Q: What does HSE06 give for a neutral Cl vacancy in CsMnCl3 [Pm-3m] (40-atom cell)?
A: The calculated widest gap near the Fermi level is 3.785 eV, the calculated gap between filled and empty levels is 0.389 eV, the net spin moment of the cell is 1 μB and the largest spin moment on one atom is 4.561 μB.

Q: What does LDA give for monoclinic PbGeP2O8 [C2/c]?
A: The calculated widest gap near the Fermi level is 4.016 eV and the calculated gap between filled and empty levels is 4.016 eV.

Q: What does r²SCAN give for ruthenium on the iron site (site 2 of 3) in monoclinic lithium niobium iron oxide Li4NbFe3O12 [P2] (on 1 of 6 sublattice sites) (remark: not the ground state; doubtful)?
A: The calculated widest gap near the Fermi level is 0.390 eV and the calculated gap between filled and empty levels is 0.390 eV.

Q: What does HSE06 give for titanium on the tin site in tetragonal copper mercury tin telluride Cu2HgSnTe4 [I-42m] (on 1 of 4 sublattice sites)?
A: The calculated widest gap near the Fermi level is 0.733 eV and the calculated gap between filled and empty levels is 0.733 eV.

Task: estimate the LDA result for Mg substituting for Tl in TlCl [Fm-3m] (1 in 16).
Answer: calculated widest gap near the Fermi level 1.876 eV and calculated gap between filled and empty levels 0.000 eV
Experiment gives undoped TlCl (cubic, Pm-3m) a band gap of 3.2 eV.

Q: What does revTPSS give for Al7P5As2 [Cm]?
A: The calculated widest gap near the Fermi level is 1.437 eV and the calculated gap between filled and empty levels is 1.437 eV.

Task: estimate the r²SCAN result for rhombohedral AgNO3 [R-3c].
Answer: calculated widest gap near the Fermi level 2.066 eV and calculated gap between filled and empty levels 2.066 eV

Task: estimate the evGW@r2SCAN result for mercury on the zinc site (site 1 of 3) in tetragonal magnesium cadmium zinc sulfide MgCdZn6S8 [P-42m] (on 1 of 12 sublattice sites).
Answer: calculated widest gap near the Fermi level 3.282 eV and calculated gap between filled and empty levels 3.282 eV

Q: What does TASK give for a neutral native cadmium interstitial in rhombohedral scandium cadmium indium oxide ScCd3InO6 [R3m] (44-atom supercell)?
A: The calculated widest gap near the Fermi level is 1.163 eV and the calculated gap between filled and empty levels is 0.000 eV.

Task: estimate the TASK result for magnesium on the zinc site in cubic ZnO2 (with 25% magnesium).
Answer: calculated widest gap near the Fermi level 3.931 eV and calculated gap between filled and empty levels 3.931 eV
Experimentally, ZnO2 (Pa-3) has a band gap of 4.5 eV (nanostructure, optical measurement).

Q: What does HSE06 give for trigonal In4Ga4P3As5 [P3m1]?
A: The calculated widest gap near the Fermi level is 0.621 eV and the calculated gap between filled and empty levels is 0.621 eV.

Q: What does r2SCAN+D3(BJ)-ATM give for a neutral phosphorus-on-aluminum antisite defect (site 3 of 3) in triclinic Al3B5N5P3 [P1] (32-atom supercell)?
A: The calculated widest gap near the Fermi level is 1.153 eV and the calculated gap between filled and empty levels is 1.153 eV.

Q: What does M06-2X give for ReSi11N16 [P1]?
A: The calculated widest gap near the Fermi level is 5.443 eV, the calculated gap between filled and empty levels is 5.443 eV and the largest spin moment on one atom is 1.105 μB.

Task: estimate the HSE06+D3(BJ) result for a neutral antimony vacancy (site 2 of 4) in trigonal Bi2Sb4Se3Te6 [P3m1] (45-atom supercell).
Answer: calculated widest gap near the Fermi level 0.641 eV and calculated gap between filled and empty levels 0.000 eV

Task: estimate the HSE06+D3(BJ) result for a neutral bromine vacancy (site 3 of 3) in monoclinic NbSeBr3 [P2/c] (40-atom supercell) (remark: doubtful).
Answer: calculated widest gap near the Fermi level 1.313 eV

Q: What does r2SCAN+D3(BJ) give for a neutral oxygen interstitial defect in monoclinic Ge3As2P [C2/m] (36-atom supercell)?
A: The calculated widest gap near the Fermi level is 0.844 eV and the calculated gap between filled and empty levels is 0.844 eV.

Task: estimate the HSE06 result for the aluminum nitride AlN.
Answer: calculated widest gap near the Fermi level 5.597 eV and calculated gap between filled and empty levels 5.597 eV
In the lab, it shows a band gap of 6.02 eV (298 K, direct).

Q: What does DD-PBE0 give for copper on the tellurium site (6-fold site) in rhombohedral Te4O9 [R-3] (on 1 of 8 sublattice sites) (remark: doubtful: the run may have ended in a false, metastable or unconverged electronic or spin state)?
A: The calculated widest gap near the Fermi level is 2.221 eV, the calculated gap between filled and empty levels is 0.000 eV, the net spin moment of the cell is 0.000 μB and the largest spin moment on one atom is 0.000 μB.

Task: estimate the HSE06 result for a neutral native aluminum interstitial in tetragonal indium aluminum phosphide In3AlP4 [I-42m] (32-atom supercell).
Answer: calculated widest gap near the Fermi level 0.998 eV and calculated gap between filled and empty levels 0.000 eV
In the lab, In3AlP4 (alloy, P63mc) shows a band gap of 2.05 eV (nanostructure, 300 K, cathodoluminescence).

Task: estimate the HSEsol result for iron on the germanium site in orthorhombic Ga2GeO5 [Pnnm] (on 1 of 4 sublattice sites) (remark: doubtful).
Answer: calculated widest gap near the Fermi level 1.825 eV

Task: estimate the r²SCAN result for a neutral selenium vacancy (site 2 of 3) in trigonal Zn8S4Se3Te [P3m1] (48-atom supercell).
Answer: calculated widest gap near the Fermi level 0.666 eV and calculated gap between filled and empty levels 0.666 eV

Q: What does r2SCANh+SOC give for trigonal HgZn2S2Te [P3m1] (remark: doubtful: the k-mesh, or the interpolation on it, may be too coarse)?
A: The calculated widest gap near the Fermi level is 0.337 eV and the calculated gap between filled and empty levels is 0.337 eV.

Task: estimate the HSE06 result for K substituting for Ba (10-fold site) in BaHBr2 [P2/m] (1 in 8).
Answer: calculated widest gap near the Fermi level 5.747 eV and calculated gap between filled and empty levels 0.000 eV

Task: estimate the WC result for orthorhombic B3P2As [Pmm2].
Answer: calculated widest gap near the Fermi level 1.142 eV and calculated gap between filled and empty levels 1.142 eV